Simulation summary

PbNb2 [I4/mmm, no. 139] / DFT (PBEsol) (remark: without LO-TO splitting) / highest phonon wavenumber at q = 0 (without LO–TO splitting): 205 1/cm
MoRb2Br5I [I4mm, no. 107] / AM05 / calculated bandgap energy: 0.0 eV
GaCoSc2Ge [C2/m, no. 12] / BEEF-vdW / density of states within about 0.2 eV of the Fermi energy: 0.685 states/eV per atom
Ga2Nb5TiC2 [Amm2, no. 38] / MACE-MPA-0 (machine-learned potential) / Voigt–Reuss–Hill shear modulus: 78.94 GPa / isotropic Young's modulus in the Voigt–Reuss–Hill (VRH) scheme: 207.6 GPa / polycrystalline Poisson's ratio ν (Hill average): 0.315 / longitudinal sound velocity vl (polycrystalline): 6.165 km s⁻¹ / transverse acoustic velocity vT in polycrystalline form: 3.206 km s⁻¹ / Debye temperature from elastic constants: 436.9 K
Mg3TeSe2 [Immm, no. 71] / r2SCAN meta-GGA / ΔEf: -1.3 eV/atom
W3S2Se2Te2 [P3m1] / evGW@r2SCAN (remark: doubtful: the step to a band edge, which was taken from another method's bands, may not hold here) / calculated Eg (direct): 2.179 eV
carbon dioxide [R-3c, no. 167], under 1 GPa pressure / r2SCAN+D3(BJ) / calculated bandgap energy: 7.4 eV
VTa2HfO8 [C222, no. 21] / PET-OMat-S (machine-learned potential) / K0: 153 GPa
Sn2NbSe2S4 [C2/m, no. 12], +1.5% biaxial strain in (001), no Poisson relaxation / rVV10 / density of states within about 0.2 eV of the Fermi energy: 0.343 states/eV per atom / ΔE vs. the undeformed cell: 3.185 meV atom⁻¹ / average in-plane stress (tensile positive): 1.353 GPa
In5As3S3 [Pmm2] / DFT (PBEsol) (remark: doubtful: the gap is so narrow that the bands may be inverted) / directionally averaged hole effective mass (harmonic mean): 0.094 mₑ
IrBaCs2O4 [I-4m2, no. 119] / DFT (PBEsol) (remark: not the ground state; doubtful: a reported test of magnetic order or of stability may not show what is said of it) / largest local spin magnetic moment μ_spin: 1.541 μB
CoCa2O3 [C2/m, no. 12] / rigid-ion Morse (force field) (remark: not the ground state) / cell volume per atom: 12 Å3/atom [experiment: CoCa2O3 (Cm): volume = 19.71 Å³/atom (diffraction)]
Ba2AgLiTe2F2 [P-4m2] / DFT (PBEsol) / K0: 45 GPa
NbLi3S2Se2 [Cc, no. 9] / DFT (PBEsol) / cell volume per atom: 29 Å3/atom
Fe2Au6Ag [C2/m] / EAM (force field) / frequency of the lowest Γ-point optical mode (negative values denote imaginary frequencies): 53.55 1/cm
C5H4N2O2 [P21/m, no. 11], under 1 GPa pressure / r2SCAN+D3(BJ) / length of lattice vector a: 5.818 Å / b-axis lattice constant: 5.832 Å / lattice parameter c: 7.390 Å / density ρ: 1.762 g/cm3 / ⟨dNN⟩: 1.155 Å / shortest bond length from O to its first coordination sphere: 1.049 Å [experiment: C5H4N2O2 (P21/m): a = 6.008, b = 6.352, c = 7.483 Å (single crystal, 293 K, single-crystal X-ray diffraction, on the paper's own axes)]
Pb3S2Te [P-3m1, no. 164], ordered P3m1 structure with 33% unlike-atom pairs / DFT (PBEsol) / energy per atom referenced to the P-3m1-ordered phase with 33% unlike pairs: -0.008 meV atom⁻¹
GaAlZnCu4Mn [P4/mmm, no. 123] / MACE-MPA-0 (machine-learned potential) / Voigt–Reuss–Hill shear modulus: 29.26 GPa / isotropic Young's modulus in the Voigt–Reuss–Hill (VRH) scheme: 80.71 GPa / single-crystal elastic constant C11: 171.8 GPa / single-crystal elastic constant C12: 51.94 GPa / single-crystal elastic constant C13: 115.9 GPa / single-crystal elastic constant C33: 124.3 GPa
Bi2ThLi2 [P-3m1, no. 164], under 2 GPa pressure / HSE06 hybrid DFT / cell volume per atom: 27 Å3/atom
L12 Pt3Ti, -0.5% [001] uniaxial strain / MEAM (force field) / ΔE vs. the undeformed cell: 0.192 meV atom⁻¹ / σ_uniaxial (tensile > 0): -0.796 GPa
BaB2PbO6 [R-3, no. 148] / SevenNet-0 (machine-learned potential) / single-crystal elastic constant C44: 26.35 GPa / polycrystalline Poisson's ratio ν (Hill average): 0.324 / longitudinal sound velocity vl (polycrystalline): 4.600 km s⁻¹ / transverse acoustic velocity vT in polycrystalline form: 2.348 km s⁻¹ / Debye temperature from elastic constants: 323.7 K
SnSi7C3Ge5 [R3m, no. 160] / HISS / calculated bandgap energy: 0.0 eV
TiPd2Co [P4/mmm], on the lattice of HfPd2Co / DFT (PBEsol) / ⟨dNN⟩: 2.711 Å / average distance from the Ti site to its 12 nearest neighbors: 2.732 Å
Mo2W [P-1, no. 2], under 15 GPa pressure / EAM (force field) / cell volume per atom: 15 Å3/atom
orthorhombic GaLuO3 / DFT (PBEsol) / relative energy vs. the C2/m polymorph: -112.0 meV atom⁻¹
ReWNb2S8 [Pmm2, no. 25], ordered Pmm2 structure with 57% unlike-atom pairs / GFN1-xTB (tight binding) / density of states within about 0.4 eV of the Fermi energy: 0.448 states/eV per atom
A15 V3Sb / r2SCAN meta-GGA (remark: doubtful: the average over energy may be far from the value at the Fermi level itself, and can even change the other way) / density of states within about 0.2 eV of the Fermi energy: 0.473 states/eV per atom
Nb3B2 [P4/mbm, no. 127] / WC / density of states within about 0.2 eV of the Fermi energy: 0.296 states/eV per atom
Y2N [P63mc, no. 186] / r2SCAN meta-GGA / ΔEf: -1.3 eV/atom
CoPt2Fe [Pmmm, no. 47] / PET-OMat-S (machine-learned potential) / frequency of the lowest Γ-point optical mode (negative values denote imaginary frequencies): 95.96 1/cm
ScAsS [P4/nmm] / DFT (PBEsol) / K0: 103 GPa
palladium(II) bromide [Pa-3, no. 205] / PET-OMAD-S (machine-learned potential) / longitudinal sound velocity vl (polycrystalline): 3.848 km s⁻¹ / transverse acoustic velocity vT in polycrystalline form: 1.684 km s⁻¹ / Debye temperature from elastic constants: 203.4 K